crystal & space group & system & theory & remark & result & experiment \\
\hline
platinum(IV) sulfide & P-3m1 & biaxial ε_∥ = -1.6%, (0001) plane & PBE+D3(BJ) & - & lowest optical phonon at the zone centre (negative if imaginary) 299.0 cm⁻¹ & - \\
carborundum & P3m1 & - & rev-vdW-DF2 & - & density of states within about 0.2 eV of the Fermi level 0.261 states/eV per atom & - \\
cesium scandium double molybdate & P-3m1 & uniaxial strain ε = -1% along [1-100] & DFT (PBE) & - & volume 20.9 Å³ per atom & - \\
Sr2CaMoO6 & Fm-3m & at 4.5 GPa & DFT (PBE) & - & lattice constant a 8.226 Å; density 4.860 g/cm³; mean distance to the nearest neighbour 2.139 Å; shortest distance from O to its first shell of neighbours 1.910 Å; longest distance from O to its first shell of neighbours 1.910 Å; change in volume -3.520 % & - \\
Al2 O6 Pb1 Zr1 & Imm2 & - & DFT (LDA) & - & calculated smallest direct gap 3.079 eV & - \\
HgZnAl6 & P4/mmm & +2.4% biaxial strain in the (110) plane & PBE+D3(BJ) & - & density of states within about 0.2 eV of the Fermi level 0.373 states/eV per atom & - \\
B5 In1 P6 & P-62m & - & PET-OMAD-S (machine-learned potential) & doubtful: it includes the strain energy of another functional's geometry & formation energy 0.25 eV per atom & - \\
ferrous oxide & Fm-3m & - & DFT (PBE) & doubtful & density of states within about 0.2 eV of the Fermi level 0.680 states/eV per atom; spin polarisation near the Fermi level -99.42 %; shear modulus (Hill average) 44.59 GPa; Young's modulus (Hill average) 124.0 GPa; elastic constant C11 272.2 GPa; elastic constant C12 146.6 GPa & shear modulus = 46.8 GPa (cubic, single crystal, isotropic average, zero-pressure intercept of linear fit below 4.7 GPa, GHz ultrasonic interferometry), C11 = 217 GPa (wüstite, single crystal), C12 = 121 GPa (rock salt, 298 K, nonstoichiometric Fe(1-x)O) \\
As1 In3 P2 & Imm2 & - & GW (G₀W₀@PBE) & - & calculated band gap 0.73 eV & - \\
Al1 As2 Ga2 P1 & I-4m2 & - & HSE06@PBE & - & calculated smallest direct gap 2.140 eV & - \\
Al5 Co1 Cu3 & P2/m & external pressure of 4 GPa & DFT (PBE) & doubtful & largest spin moment on one atom 0.431 μB & - \\
Ge1 Mg2 N4 Si1 & Pc & - & DFT (PBEsol) & - & hole mass (harmonic mean over directions) 1.661 m_e & - \\
Ag1 Cu1 Ni1 Sn1 & Pmn2_1 & - & DFT (LDA) & - & density of states within about 0.2 eV of the Fermi level 0.396 states/eV per atom & - \\
Ba2ZrSnO6 & Fm-3m & at 8 GPa & mBJ & - & calculated smallest direct gap 5.696 eV & BaZr0.5Sn0.5O3 (alloy, Pm-3m) at ambient pressure: band gap = 4.2 eV (UV-vis diffuse reflectance at room temperature) \\
wurtzite magnesium telluride & - & external pressure of 6 GPa & hybrid DFT (HSE06) & - & calculated smallest direct gap 3.788 eV & MgTe (β, wurtzite, P63mc) at ambient pressure: band gap = 3.49 eV (direct) \\
Al4 Cd1 Mg1 O8 & F-43m & - & DFT (PBEsol) & - & formation energy -2.80 eV per atom & - \\